Benchmark for BaHfN2 (P4/nmm)

Lattice constant a. Calculations give 4.132 Å with r²SCAN and 4.107 Å with HSE. In the lab it is 4.128 Å (powder, diffraction).